Relaxed structures from a DFT study of Au on La's site in LaAlO3 (R-3c)

They can include metastable forms and reference structures, such as a clean host or a free molecule. Learned potentials proposed many of the starting structures, and made any amorphous part.

A periodic cell (Al16AuLa15O48), relaxed in r2SCAN:
80
Lattice="-5.3688 3.0997 8.7405 -5.3688 -3.0997 -8.7405 0 -6.1993 8.7405" pbc="T T T"
Au -5.008 -3.718 -5.467
Al -8.01 -1.567 -4.393
O -5.227 -4.447 -3.535
O -6.821 -2.292 -3.139
O -4.063 -2.042 -3.133
Al -5.357 -3.038 -2.213
O -6.609 -4.076 -1.189
O -3.944 -3.878 -1.204
La -5.379 -6.215 -1.052
La -8.036 -1.549 -1.144
La -2.683 -1.548 -1.1
O -5.485 -1.646 -0.937
Al -5.381 -0.006 0.005
O -5.345 -7.635 0.946
O -7.96 -2.995 0.927
O -1.569 -0.6 0.936
O -2.585 -3.056 1.034
O -6.775 -5.406 1.147
O -4.098 -5.293 1.081
La -5.339 -3.136 1.085
O -6.899 -0.549 1.119
O -4.191 -0.857 1.204
O -9.638 -0.797 1.342
Al -5.377 -6.244 2.204
Al -8.001 -1.63 2.179
Al -2.677 -1.491 2.153
O -1.109 -2.104 3.126
O -3.921 -6.851 3.217
O -6.551 -2.224 3.168
O -6.704 -6.987 3.276
La -7.99 -4.756 3.274
O -5.42 -4.667 3.332
La -2.723 -4.684 3.27
O -9.167 -2.722 3.28
O -3.837 -2.485 3.317
La -5.321 0.015 3.278
O -2.842 -0.03 3.329
O -8.352 -0.092 3.418
Al -2.739 -7.726 4.396
Al -5.339 -3.097 4.37
O -2.534 -6.096 5.345
La -5.387 -6.231 5.418
O -8.042 -6.136 5.404
O -6.819 -3.727 5.432
O -1.448 -3.592 5.422
O -5.291 -1.507 5.383
La -2.673 -1.486 5.426
La -7.994 -1.584 5.518
O -6.797 0.71 5.516
O -4.106 0.899 5.465
O -9.538 -3.904 5.629
O -4.13 -3.935 5.563
Al -2.674 -4.642 6.544
Al -8.054 -4.664 6.58
Al -5.357 -0.019 6.551
O -6.592 -5.405 7.531
O -1.198 -5.368 7.482
O -3.913 -5.619 7.648
La -5.339 -3.153 7.643
O -6.616 -0.939 7.648
O -3.94 -0.773 7.558
O -9.271 -5.613 7.744
O -8.098 -3.176 7.735
O -2.757 -3.193 7.757
O -5.405 1.475 7.753
Al -8.045 -1.57 8.74
Al -2.672 -1.558 8.712
Al -0.06 -6.178 8.762
O -5.268 -4.591 9.73
La -5.369 -0.071 9.777
La -2.654 -4.653 9.876
La -8.119 -4.637 9.869
O -6.791 -2.374 9.909
O -4.103 -2.162 9.854
Al -5.389 -3.125 10.92
O -6.667 -4.117 11.979
O -3.988 -3.838 11.96
O -5.54 -1.636 12.118
Al -5.326 -0.085 13.112
La -5.356 -3.147 14.211

A periodic cell (Al16AuLa15O48, charge +2), relaxed in r2SCAN with forces of up to 0.14 eV/Å left:
80
Lattice="-5.3688 3.0997 8.7405 -5.3688 -3.0997 -8.7405 0 -6.1993 8.7405" pbc="T T T"
Al -5.368 -3.098 -8.718
Au -5.366 -3.102 -4.758
O -5.062 -4.559 -3.343
O -6.79 -2.622 -3.339
O -4.253 -2.1 -3.347
Al -5.369 -3.098 -2.002
O -6.602 -4.073 -1.087
O -3.909 -3.678 -1.085
O -5.586 -1.546 -1.085
La -5.349 -6.266 -1.04
La -8.124 -1.529 -1.038
La -2.629 -1.5 -1.037
Al -8.049 -4.668 0.022
Al -2.672 -4.637 0.023
Al -5.384 0.004 0.023
O -5.174 -7.688 0.96
O -9.441 -0.966 0.969
O -1.488 -0.631 0.964
O -4.127 -5.237 1.073
O -7.845 -3.103 1.073
O -4.134 -0.955 1.077
O -6.821 -5.614 1.201
La -5.368 -3.102 1.163
O -2.461 -3.098 1.202
O -6.815 -0.587 1.198
Al -5.312 -6.263 2.181
Al -8.135 -1.566 2.183
Al -2.653 -1.468 2.185
O -3.844 -6.751 3.22
O -9.288 -2.595 3.227
O -2.971 0.041 3.228
O -6.41 -7.412 3.319
O -5.536 -4.688 3.318
La -2.704 -4.665 3.254
La -8.05 -4.628 3.253
O -3.908 -2.454 3.318
O -6.655 -2.162 3.314
O -1.107 -1.83 3.323
O -8.578 -0.049 3.326
La -5.346 -0.004 3.253
Al -2.695 -7.704 4.333
Al -10.694 -3.111 4.333
Al -2.715 1.517 4.334
Al -5.367 -3.101 4.391
O -7.827 -6.244 5.415
O -1.421 -3.647 5.406
O -6.868 0.599 5.416
O -2.551 -6.207 5.465
La -5.385 -6.084 5.5
O -9.478 -3.984 5.471
O -4.095 -3.979 5.49
O -6.77 -3.766 5.485
La -7.944 -1.601 5.504
O -5.248 -1.554 5.485
La -2.783 -1.621 5.5
O -4.08 0.895 5.471
Al -8.047 -4.658 6.559
Al -2.681 -4.64 6.558
Al -5.38 -0.003 6.561
O -9.323 -5.574 7.581
O -3.956 -5.564 7.648
O -1.246 -5.285 7.576
O -8.207 -3.092 7.648
O -3.944 -0.648 7.649
O -5.53 1.56 7.582
O -6.649 -5.303 7.669
La -5.368 -3.098 7.725
O -2.82 -3.111 7.672
O -6.637 -0.89 7.669
La -8.087 -4.667 9.828
La -2.658 -4.674 9.833
O -5.175 -4.646 9.833
O -6.805 -2.493 9.834
O -4.123 -2.158 9.836
La -5.365 0.034 9.828
Al -5.369 -3.099 10.914
O -6.615 -4.083 12.008
O -3.896 -3.688 12.01
O -5.595 -1.528 12.006
La -5.368 -3.106 14.21

A periodic cell (Al16AuLa15O48, charge -2), relaxed in r2SCAN:
80
Lattice="-5.3688 3.0997 8.7405 -5.3688 -3.0997 -8.7405 0 -6.1993 8.7405" pbc="T T T"
Al -5.367 -3.107 -8.718
Au -5.374 -3.121 -5.462
Al -5.368 -6.179 -4.375
Al -8.026 -1.57 -4.378
Al -2.707 -1.573 -4.376
O -5.207 -4.715 -3.181
O -6.822 -2.437 -3.203
O -4.047 -2.179 -3.188
Al -5.366 -3.106 -2.199
La -5.376 -6.202 -1.086
O -6.636 -4.011 -1.074
O -3.953 -3.734 -1.054
La -8.051 -1.555 -1.09
O -5.532 -1.553 -1.076
La -2.678 -1.562 -1.088
Al -5.359 -0.003 0.005
O -5.215 -7.703 1.018
O -9.419 -0.938 1.011
O -1.461 -0.679 1.012
O -6.797 -5.563 1.094
O -4.109 -5.286 1.109
O -7.878 -3.103 1.107
La -5.37 -3.11 1.097
O -2.509 -3.127 1.114
O -4.105 -0.945 1.096
O -6.772 -0.637 1.105
Al -5.369 -6.234 2.2
Al -8.075 -1.542 2.2
Al -2.657 -1.543 2.199
O -6.671 -7.056 3.277
O -3.918 -6.785 3.29
La -8.04 -4.671 3.283
O -5.537 -4.648 3.28
La -2.678 -4.646 3.282
O -9.282 -2.529 3.281
O -3.943 -2.48 3.284
O -6.622 -2.186 3.289
O -1.284 -2.223 3.29
O -8.155 -0.007 3.28
La -5.386 -0.001 3.281
O -2.916 -0.002 3.275
Al -5.366 -3.108 4.385
La -5.369 -6.277 5.424
La -8.109 -1.527 5.426
La -2.627 -1.526 5.427
O -7.885 -6.194 5.469
O -2.506 -6.212 5.463
O -4.122 -4.051 5.468
O -9.484 -4.039 5.451
O -6.8 -3.716 5.475
O -1.434 -3.748 5.459
O -5.172 -1.562 5.476
O -6.772 0.618 5.454
O -4.099 0.914 5.465
Al -2.691 -4.662 6.557
Al -8.054 -4.647 6.559
Al -5.359 -0.013 6.558
O -9.323 -5.567 7.63
O -1.26 -5.293 7.634
O -8.238 -3.103 7.645
O -2.853 -3.107 7.65
O -6.633 -0.925 7.646
O -5.527 1.546 7.628
O -3.941 -5.583 7.651
O -6.629 -5.276 7.663
La -5.364 -3.103 7.652
O -3.946 -0.632 7.661
Al -8.053 -1.567 8.746
Al -2.691 -1.552 8.746
O -5.166 -4.659 9.838
O -6.799 -2.509 9.818
O -4.117 -2.172 9.836
La -8.111 -4.697 9.879
La -2.626 -4.691 9.881
La -5.365 0.056 9.878
Al -5.369 -3.108 10.919
O -6.63 -4.021 12.013
O -3.955 -3.727 12.033
O -5.549 -1.555 12.009
La -5.369 -3.113 14.202

A periodic cell (Al16AuLa15O48, charge -4), relaxed in r2SCAN with forces of up to 0.13 eV/Å left:
80
Lattice="-5.3688 3.0997 8.7405 -5.3688 -3.0997 -8.7405 0 -6.1993 8.7405" pbc="T T T"
Al -5.367 -3.099 -8.713
Au -5.376 -3.111 -5.465
Al -8.028 -1.559 -4.385
Al -2.7 -1.566 -4.384
O -5.249 -4.766 -3.124
O -6.862 -2.367 -3.129
O -3.984 -2.163 -3.127
Al -5.366 -3.1 -2.218
La -5.385 -6.197 -1.096
O -6.65 -3.983 -1.08
O -3.965 -3.764 -1.079
O -5.497 -1.553 -1.081
La -2.674 -1.567 -1.097
La -8.05 -1.543 -1.092
O -5.247 -7.631 0.933
O -9.354 -0.926 0.94
O -1.501 -0.731 0.933
O -6.791 -5.523 1.07
O -4.109 -5.28 1.097
O -7.898 -3.098 1.095
La -5.369 -3.099 1.089
O -2.558 -3.119 1.065
O -4.106 -0.915 1.096
O -6.755 -0.658 1.069
Al -5.372 -6.222 2.192
Al -8.071 -1.534 2.193
Al -2.663 -1.549 2.19
O -6.769 -6.873 3.274
O -3.888 -6.741 3.272
La -8.039 -4.676 3.275
O -5.498 -4.631 3.265
La -2.672 -4.63 3.278
O -9.263 -2.561 3.276
O -3.986 -2.45 3.258
O -1.409 -2.446 3.274
O -6.632 -2.229 3.263
O -7.933 -0.002 3.276
La -5.394 0 3.274
O -2.953 -0.007 3.276
Al -5.368 -3.102 4.374
Al -0.007 -3.083 4.36
La -5.369 -6.325 5.373
La -8.162 -1.491 5.376
La -2.575 -1.493 5.375
O -7.926 -6.181 5.48
O -2.517 -6.2 5.453
O -9.475 -4.015 5.454
O -4.124 -4.041 5.462
O -1.419 -3.778 5.484
O -6.803 -3.707 5.464
O -5.178 -1.553 5.458
O -6.754 0.656 5.48
O -4.099 0.909 5.455
Al -2.697 -4.661 6.556
Al -8.053 -4.634 6.557
Al -5.353 -0.013 6.556
O -3.943 -5.572 7.644
O -9.332 -5.537 7.629
O -6.623 -5.278 7.643
O -1.275 -5.319 7.627
O -8.217 -3.104 7.648
La -5.363 -3.096 7.646
O -6.628 -0.925 7.642
O -3.947 -0.642 7.643
O -5.49 1.546 7.63
O -2.85 -3.107 7.65
Al -5.353 -6.194 8.732
Al -8.054 -1.567 8.733
Al -2.7 -1.544 8.734
O -5.178 -4.646 9.824
O -6.806 -2.492 9.831
O -4.125 -2.161 9.829
La -8.159 -4.719 9.913
La -2.58 -4.715 9.917
La -5.366 0.123 9.915
Al -5.368 -3.102 10.915
O -6.627 -3.979 12.025
O -3.979 -3.76 12.025
O -5.494 -1.579 12.031
La -5.365 -3.103 14.198

A periodic cell (Al16AuLa15O48, charge -3, atomic moments summing to 0.7 μB), relaxed in r2SCAN:
80
Lattice="-5.3688 3.0997 8.7405 -5.3688 -3.0997 -8.7405 0 -6.1993 8.7405" pbc="T T T"
Al -5.367 -3.105 -8.71
Au -5.372 -3.111 -5.461
Al -5.373 -6.186 -4.375
Al -8.028 -1.565 -4.377
Al -2.699 -1.571 -4.377
O -5.233 -4.741 -3.157
O -6.836 -2.397 -3.168
O -4.007 -2.18 -3.153
Al -5.366 -3.106 -2.208
La -5.383 -6.204 -1.087
O -6.652 -3.997 -1.084
O -3.967 -3.758 -1.063
La -8.047 -1.552 -1.089
O -5.511 -1.556 -1.077
La -2.673 -1.565 -1.088
Al -5.355 -0.002 0.001
O -5.233 -7.668 0.981
O -9.379 -0.926 0.981
O -1.472 -0.714 0.986
O -6.785 -5.539 1.073
O -4.101 -5.286 1.113
O -7.888 -3.103 1.103
La -5.371 -3.109 1.098
O -2.534 -3.124 1.082
O -4.098 -0.927 1.094
O -6.756 -0.657 1.089
Al -5.371 -6.228 2.199
Al -2.661 -1.552 2.198
Al -8.07 -1.541 2.201
O -6.742 -6.937 3.272
O -3.912 -6.774 3.29
La -8.038 -4.678 3.283
O -5.516 -4.642 3.276
La -2.671 -4.634 3.281
O -9.286 -2.535 3.275
O -3.978 -2.463 3.262
O -1.375 -2.377 3.292
O -6.634 -2.22 3.283
O -8.005 -0.007 3.282
La -5.395 -0.006 3.281
O -2.922 -0.009 3.281
Al -5.367 -3.108 4.38
La -5.369 -6.3 5.405
La -8.128 -1.514 5.406
La -2.607 -1.513 5.405
O -7.906 -6.189 5.484
O -2.51 -6.208 5.461
O -9.471 -4.025 5.451
O -4.113 -4.044 5.46
O -1.416 -3.771 5.491
O -6.793 -3.716 5.48
O -5.172 -1.559 5.467
O -6.755 0.643 5.473
O -4.093 0.906 5.47
Al -2.694 -4.665 6.561
Al -8.054 -4.643 6.564
Al -5.356 -0.015 6.561
O -9.333 -5.553 7.63
O -3.95 -5.578 7.642
O -1.277 -5.313 7.645
O -6.638 -0.931 7.638
O -5.506 1.541 7.639
O -6.632 -5.279 7.665
O -8.232 -3.106 7.651
La -5.364 -3.102 7.652
O -2.858 -3.11 7.653
O -3.954 -0.643 7.663
Al -8.055 -1.57 8.741
Al -2.696 -1.551 8.743
O -5.169 -4.655 9.836
O -6.794 -2.498 9.823
O -4.112 -2.173 9.845
La -8.13 -4.705 9.898
La -2.605 -4.702 9.898
La -5.366 0.081 9.896
Al -5.367 -3.108 10.924
O -6.633 -3.995 12.019
O -3.977 -3.754 12.042
O -5.516 -1.574 12.028
La -5.367 -3.111 14.206

A periodic cell (Al16AuLa15O48, charge -1, atomic moments summing to 0.9 μB), relaxed in r2SCAN with forces of up to 0.14 eV/Å left:
80
Lattice="-5.3688 3.0997 8.7405 -5.3688 -3.0997 -8.7405 0 -6.1993 8.7405" pbc="T T T"
Au -5.16 -3.489 -5.451
Al -8.016 -1.566 -4.382
Al -2.73 -1.547 -4.359
O -5.167 -4.645 -3.284
O -6.8 -2.418 -3.224
O -4.044 -2.135 -3.146
Al -5.364 -3.083 -2.198
La -5.372 -6.205 -1.071
O -6.642 -4.035 -1.132
La -8.054 -1.552 -1.104
La -2.681 -1.553 -1.084
O -3.971 -3.75 -1.048
O -5.561 -1.563 -1.044
Al -8.047 -4.653 -0.001
Al -5.369 0.001 0.014
Al -0.014 -0.003 0.023
O -5.229 -7.72 1.048
O -1.475 -0.664 1
O -6.765 -5.55 1.061
O -4.081 -5.317 1.113
O -7.834 -3.088 1.075
La -5.351 -3.126 1.093
O -2.501 -3.128 1.141
O -9.469 -0.956 1.064
O -4.117 -0.942 1.095
O -6.801 -0.59 1.149
Al -5.377 -6.242 2.208
Al -8.047 -1.579 2.183
Al -2.668 -1.514 2.182
O -5.528 -4.603 3.246
O -6.712 -6.997 3.27
O -3.958 -6.763 3.329
La -8.021 -4.707 3.284
La -2.72 -4.667 3.288
O -9.254 -2.606 3.263
O -3.91 -2.45 3.306
O -6.623 -2.13 3.308
O -1.214 -2.076 3.282
O -8.362 0.002 3.292
La -5.34 0.022 3.276
O -2.906 0.029 3.254
Al -10.722 -3.128 4.376
Al -5.359 -3.096 4.383
La -5.39 -6.266 5.428
La -2.649 -1.506 5.443
O -6.771 0.604 5.406
O -7.913 -6.202 5.489
O -2.471 -6.194 5.457
O -4.118 -4.054 5.457
O -9.502 -4.04 5.477
O -6.801 -3.736 5.463
O -1.438 -3.688 5.45
La -8.051 -1.552 5.467
O -5.184 -1.576 5.497
O -4.082 0.881 5.474
Al -8.059 -4.655 6.567
Al -2.689 -4.651 6.551
Al -5.363 -0.015 6.554
O -3.948 -5.593 7.635
O -1.257 -5.272 7.629
O -8.227 -3.099 7.634
O -6.651 -0.904 7.637
O -5.529 1.552 7.614
O -9.32 -5.569 7.663
O -6.636 -5.282 7.667
La -5.356 -3.121 7.652
O -2.868 -3.11 7.654
O -3.962 -0.636 7.684
Al -8.049 -1.566 8.748
O -5.152 -4.649 9.83
O -6.767 -2.491 9.794
La -5.372 -0.002 9.832
La -8.117 -4.67 9.862
La -2.62 -4.673 9.875
O -4.087 -2.166 9.873
Al -5.381 -3.11 10.921
O -6.684 -4.056 11.967
O -5.607 -1.548 12.014
O -4.007 -3.73 12.068
La -5.355 -3.131 14.215

A periodic cell (Al16AuLa15O48, charge +1, atomic moments summing to 0.9 μB), relaxed in r2SCAN:
80
Lattice="-5.3688 3.0997 8.7405 -5.3688 -3.0997 -8.7405 0 -6.1993 8.7405" pbc="T T T"
Au -4.964 -2.401 -5.465
Al -5.372 -6.167 -4.388
O -4.253 -2.296 -3.526
O -5.333 -4.763 -3.153
O -6.915 -2.492 -3.148
Al -5.43 -3.134 -2.212
La -5.386 -6.186 -1.154
O -3.908 -3.697 -1.186
O -5.413 -1.5 -1.185
La -8.063 -1.572 -1.095
O -6.584 -3.948 -0.957
La -2.66 -1.56 -1.038
O -4.166 -5.397 0.949
O -9.435 -1.037 0.957
O -1.456 -0.801 0.962
O -6.838 -5.698 1.107
O -2.659 -3.168 1.145
La -5.365 -3.057 1.074
O -4.104 -0.907 1.086
O -6.793 -0.715 1.051
O -7.908 -3.197 1.187
O -5.228 -7.933 1.336
Al -5.384 -6.091 2.133
Al -8.11 -1.586 2.154
Al -2.652 -1.539 2.197
O -5.529 -4.593 3.181
O -2.842 0.013 3.228
O -8.351 0.08 3.154
O -3.869 -6.704 3.274
La -8.103 -4.617 3.273
La -2.617 -4.536 3.274
O -9.302 -2.458 3.322
O -3.984 -2.387 3.321
O -1.344 -2.331 3.275
O -6.67 -2.1 3.313
La -5.311 -0.027 3.276
O -6.491 -7.193 3.396
Al -5.386 -3.09 4.37
Al -2.685 1.481 4.396
O -4.102 -4.059 5.424
O -1.413 -3.888 5.403
O -6.79 -3.832 5.392
La -8.11 -1.6 5.44
La -2.661 -1.553 5.434
O -6.881 0.526 5.442
O -4.181 0.85 5.363
O -7.959 -6.242 5.499
O -9.468 -4.01 5.463
O -2.587 -6.307 5.598
La -5.402 -6.128 5.553
O -5.256 -1.617 5.551
Al -8.054 -4.641 6.546
Al -5.379 -0.011 6.549
Al -2.679 -4.652 6.573
O -2.78 -3.03 7.542
O -5.492 1.622 7.506
O -6.629 -5.285 7.644
O -8.119 -3.05 7.572
La -5.338 -3.05 7.644
O -3.924 -0.6 7.645
O -3.947 -5.459 7.716
O -9.327 -5.439 7.736
O -1.245 -5.234 7.735
O -6.599 -0.824 7.748
Al -5.358 -6.197 8.743
Al -2.686 -1.566 8.74
Al -8.055 -1.548 8.716
Al -5.365 3.028 8.762
La -7.971 -4.644 9.737
O -4.139 -2.262 9.739
O -5.289 -4.697 9.895
La -2.697 -4.726 9.85
O -6.831 -2.484 9.866
La -5.381 0.018 9.857
Al -5.349 -3.112 10.919
O -3.849 -3.729 11.976
O -5.441 -1.547 11.969
O -6.579 -3.989 12.107
Al -7.949 -4.609 13.157
La -5.332 -3.078 14.216

A periodic cell (Al16AuLa15O48, charge +2), relaxed in r2SCAN:
80
Lattice="-5.3688 3.0997 8.7405 -5.3688 -3.0997 -8.7405 0 -6.1993 8.7405" pbc="T T T"
Au -5.376 -3.791 -5.226
Al -2.777 -1.559 -4.36
O -6.479 -2.535 -3.723
O -5.074 -4.633 -3.371
O -3.915 -2.22 -3.043
Al -5.33 -3.081 -2.188
O -6.795 -3.917 -1.318
O -5.601 -1.562 -1.125
La -2.69 -1.554 -1.126
La -8.077 -1.539 -1.091
La -5.358 -6.246 -1.008
O -4.123 -3.865 -0.972
Al -5.373 -0.005 -0.005
Al -10.687 0.01 0.062
O -6.614 -5.423 0.931
O -9.217 -0.813 0.862
O -3.889 -0.849 0.899
O -5.184 -7.66 0.994
O -7.922 -3.121 1.111
La -5.374 -3.135 1.09
O -2.46 -3.065 1.138
O -3.942 -5.35 1.214
O -6.611 -0.726 1.287
O -1.036 -0.695 1.52
Al -8.069 -1.547 2.135
Al -5.374 -6.239 2.192
Al -2.722 -1.521 2.199
O -9.626 -2.348 3.049
O -6.877 -6.892 3.101
La -8.001 -4.73 3.246
O -5.536 -4.605 3.232
O -4.102 -2.373 3.155
O -2.967 0.026 3.207
La -2.755 -4.73 3.274
O -8.591 -0.041 3.324
La -5.346 0.011 3.277
O -4.084 -6.794 3.431
O -6.879 -2.245 3.434
O -1.431 -2.174 3.55
Al -2.66 1.512 4.289
Al -5.38 -3.124 4.369
O -9.27 -3.96 5.27
O -3.93 -3.929 5.325
O -6.652 0.672 5.306
La -5.366 -6.228 5.426
O -7.842 -6.321 5.504
O -2.479 -6.204 5.466
La -7.946 -1.583 5.522
O -5.264 -1.592 5.478
La -2.789 -1.579 5.541
O -6.623 -3.892 5.58
O -3.907 0.754 5.593
O -1.224 -3.844 5.656
Al -8.043 -4.69 6.553
Al -2.688 -4.685 6.575
Al -5.375 -0.035 6.56
O -9.508 -5.473 7.467
O -4.143 -5.487 7.485
O -8.208 -3.113 7.627
O -6.786 -0.826 7.555
La -5.372 -3.191 7.667
O -2.827 -3.133 7.654
O -5.536 1.515 7.687
O -6.819 -5.388 7.819
O -4.101 -0.785 7.752
O -1.466 -5.485 7.868
Al -8.051 -1.572 8.747
Al -2.685 -1.576 8.732
O -6.635 -2.403 9.703
La -5.383 -0.099 9.728
La -8.098 -4.663 9.834
O -5.179 -4.674 9.837
La -2.66 -4.65 9.853
O -3.95 -2.301 9.969
Al -5.386 -3.141 10.924
O -6.842 -4.046 11.865
O -5.613 -1.569 12.006
O -4.151 -3.813 12.191
Al -5.37 -0.194 13.171
La -5.374 -3.181 14.231

A periodic cell (Al16AuLa15O48, charge -1, atomic moments summing to 0.9 μB), relaxed in r2SCAN with forces of up to 0.10 eV/Å left:
80
Lattice="-5.3688 3.0997 8.7405 -5.3688 -3.0997 -8.7405 0 -6.1993 8.7405" pbc="T T T"
Au -5.148 -3.492 -5.464
Al -8.014 -1.568 -4.393
Al -2.715 -1.549 -4.364
O -5.273 -4.527 -3.442
O -4.065 -2.096 -3.174
O -6.824 -2.31 -3.136
Al -5.361 -3.072 -2.212
O -3.937 -3.88 -1.199
La -5.375 -6.21 -1.072
O -6.612 -4.067 -1.138
La -2.675 -1.563 -1.098
La -8.043 -1.549 -1.119
O -5.457 -1.646 -0.958
Al -5.371 -0.006 -0.003
Al -0.027 0.007 0.022
O -5.33 -7.642 0.945
O -2.615 -3.053 1.009
O -7.971 -3.004 0.952
O -1.523 -0.626 0.975
O -4.115 -5.28 1.086
La -5.356 -3.124 1.091
O -6.852 -0.572 1.092
O -6.792 -5.42 1.17
O -4.164 -0.837 1.204
O -9.549 -0.8 1.251
Al -5.375 -6.241 2.202
Al -8.04 -1.581 2.187
Al -2.671 -1.522 2.172
O -1.198 -2.248 3.148
O -3.906 -6.874 3.197
O -6.573 -2.266 3.155
O -6.677 -7.031 3.278
La -8.012 -4.719 3.273
La -2.7 -4.667 3.275
O -9.211 -2.643 3.28
O -3.884 -2.499 3.302
O -2.831 -0.054 3.348
La -5.348 0.005 3.274
O -5.425 -4.693 3.356
O -8.176 -0.086 3.397
Al -10.717 -3.128 4.364
Al -5.355 -3.1 4.371
O -2.567 -6.11 5.347
La -5.379 -6.25 5.411
O -8.024 -6.129 5.384
O -6.829 -3.7 5.438
O -1.452 -3.648 5.447
O -5.295 -1.493 5.364
La -2.652 -1.504 5.421
La -8.05 -1.548 5.466
O -6.786 0.737 5.544
O -4.109 0.919 5.458
O -9.525 -3.9 5.604
O -4.138 -3.927 5.574
Al -8.051 -4.655 6.567
Al -2.679 -4.651 6.552
Al -5.355 -0.017 6.551
O -6.585 -5.405 7.517
O -1.211 -5.391 7.502
O -3.925 -0.771 7.54
O -3.908 -5.628 7.649
La -5.352 -3.128 7.645
O -6.612 -0.945 7.649
O -9.277 -5.604 7.696
O -8.105 -3.186 7.75
O -5.404 1.47 7.744
O -2.759 -3.199 7.77
Al -8.047 -1.571 8.74
Al -2.681 -1.556 8.725
O -5.274 -4.581 9.72
O -4.122 -2.138 9.845
La -5.372 -0.003 9.824
La -8.113 -4.661 9.875
La -2.641 -4.669 9.883
O -6.803 -2.364 9.929
Al -5.378 -3.111 10.919
O -3.961 -3.844 11.934
O -6.631 -4.08 11.996
O -5.49 -1.637 12.131
La -5.357 -3.127 14.203
